Computed values

| Formula | Symmetry | Case | lab value | Theory | Result |
|---|---|---|---|---|---|
| geikielite (MgTiO3) | R-3 | under biaxial strain of -1% in the (0001) plane | unstrained MgTiO3 (R-3): density = 3.91 g/cm³ (298 K); unstrained MgTiO3 (ilmenite-type rhombohedral, R-3): a = 5.055, c = 13.894 Å (powder XRD) | DFT-PBE | a 5.045 Å; lattice constant c 14.11 Å; ρ 3.849 g/cm3; average nearest-neighbor distance 1.904 Å; d_min(Ti–first shell) 1.868 Å; distance from Ti to its farthest first-shell neighbor 1.868 Å |
| NaLaSn2O6 | Fm-3m | under 10 GPa | - | DFT-PBE | calculated band gap 2.48 eV |
| V5CN4 | R-3m | under biaxial strain of -1% in the (11-20) plane | - | DFT-PBEsol | mean atomic volume 8.4 Å3/atom |
| Zn4ZrSb2As2 | P4/mmm | under biaxial strain of -1.5% in the (001) plane | - | PET-OMAD-S (machine-learned potential) | strain-induced change in total energy 3.090 meV atom⁻¹; avg. in-plane stress (+ = tension) -1.527 GPa |